DFT (r2SCAN) gives wurtzite AlSb (11-20) (4.4 Å thick film) an electron affinity of 3.78 eV. In experiments on AlSb (zincblende, F-43m), the electron affinity is 3.6 eV (300 K).

DFT (LDA) gives a two-dimensional (2D) nanosheet of NaGeI3 (space group P2_1/m, No. 11) (number of layers: 2) an ionization potential of 6.20 eV.

r2SCAN+rVV10 predicts that rocksalt PbS (1 1 0) (14.6 Å thick film) has an ionization potential of 4.39 eV. When PbS (Fm-3m) is measured, the ionisation energy is 5 eV (photoemission threshold).

SevenNet-l3i5 (machine-learned potential) gives a C-for-N substitution in ordered Ta0.5Nb0.5N (space group P-6m2, No. 187) (substitution level 1/24) a substitution energy of 1.00 eV.

DFT-PBE gives HfZr7N8 (space group C2/m) a D(E) averaged from about 0.4 eV below to about 0.4 eV above EF of 0.349 states/eV per atom.

SevenNet-l3i5 (machine-learned potential) predicts that neutral In on the Sb site (next to 3 Al and 1 In) in In2GaAl2Sb5 (space group Cm, No. 8) (30-atom supercell, referenced to the pure elements) has an energy of formation of 1.14 eV.

MACE-MPA-0 (machine-learned potential) predicts that neutral W on the Se site (next to 3 Nb) in NbWSe4 (space group P-6m2, No. 187) (24-atom supercell, referenced to the pure elements) (remark: doubtful: it includes the strain energy of another functional's geometry) has an energy of formation of 5.37 eV.

SevenNet-l3i5 (machine-learned potential) gives rocksalt ZnO (1 1 0) (space group Fm-3m, No. 225) (10.7 Å thick film) a surface formation energy of 1.37 J/m².

DFT-PBEsol predicts that a neutral vacant In site in YSc2InN4 (space group P2/m, No. 10) (32-atom supercell) has a mean radial shift ⟨Δr⟩ of the defect's first neighbours (negative if inward) of 0.124 Å and a displacement d_max of the most displaced host atom of 0.135 Å.

rev-vdW-DF2 gives a two-dimensional (2D) nanosheet of SnPtS2Se2 (space group P2/m, No. 10) (1 ML) an ionization potential of 6.15 eV.

DFT-PBEsol gives Ge3STe2 (0 1 0) (space group Cm, No. 8) (4.0 Å thick film) an ionization potential of 4.67 eV.

DFT (LDA) predicts that the (110) surface of TiNiCu (space group I4mm) (6.5 Å film) has a D(E) averaged from about 0.2 eV below to about 0.2 eV above EF of 0.712 states/eV per atom.

DFT (r2SCAN) predicts that Au2O3 (space group Fdd2, No. 43) has a volume per atom of 13.3 A^3/atom. In experiments on Au2O3 (Fdd2), the volume is 12.95 Å³/atom (diffraction).

r2SCAN+rVV10 gives A15 Zr3Sn a D(E) averaged from about 0.4 eV below to about 0.4 eV above EF of 1.175 states/eV per atom.

DFT (LDA) gives rutile TiO2 (1 0 0) (space group P4_2/mnm, No. 136) (4.6 Å thick film) an ionization potential of 8.30 eV. In the lab, TiO2 (P42/mnm) shows an ionisation energy of 8.2 eV ((110) face).

DFT (LDA) predicts that a neutral vacant Al site in cubic Laves phase YAl2 (24-atom supercell) has a D(E) averaged from about 0.4 eV below to about 0.4 eV above EF of 0.636 states/eV per atom.